Calculated properties

According to DFT (PBE), FeO6Pb2Ta [Pmm2] (remark: not the ground state) has an electronic density of states near the Fermi level (within about 0.2 eV) of 0.223 states/eV per atom, a spin polarization ratio near the Fermi energy of -54.70 % and a max. atomic spin moment ms of 3.672 μB. In experiments on FeO6Pb2Ta (alloy, R3m), the ordered moment is 3.08 μB (for Fe, 10 K, neutron powder diffraction). At the DFT-LDA level, NbReS2Se2 [P-6m2] (-1.5% biaxial strain in the (0001) plane) shows an electronic density of states near the Fermi level (within about 0.2 eV) of 0.740 states/eV per atom. At the DFT-LDA level, NiSi [F-43m] shows an electronic density of states near the Fermi level (within about 0.2 eV) of 0.469 states/eV per atom and an average band velocity magnitude at EF of 8.595 10⁵ m/s. At the DFT (PBEsol) level, NiAs-type AlAs [P63/mmc] shows an electronic density of states near the Fermi level (within about 0.2 eV) of 0.206 states/eV per atom, an average band velocity magnitude at EF of 6.506 10⁵ m/s and an energy relative to zinc blende of 169.6 meV atom⁻¹. At the DFT (PBE) level, a sheet of ZrSeTe shows an electronic density of states near the Fermi level (within about 0.2 eV) of 0.212 states/eV per atom. At the WC level, Ga2LiSc2 [P4/mbm] (+1.2% biaxial strain in the (100) plane) shows an electronic density of states near the Fermi level (within about 0.2 eV) of 0.757 states/eV per atom. At the AM05 level, half-Heusler NiSbTi shows an electronic density of states near the Fermi level (within about 0.2 eV) of 1.227 states/eV per atom and an average band velocity magnitude at EF of 2.299 10⁵ m/s. According to DFT (PBE), ordered Si0.5Ge0.5 [P6_3/mmc] has an electronic density of states near the Fermi level (within about 0.2 eV) of 0.336 states/eV per atom and an average band velocity magnitude at EF of 11.98 10⁵ m/s.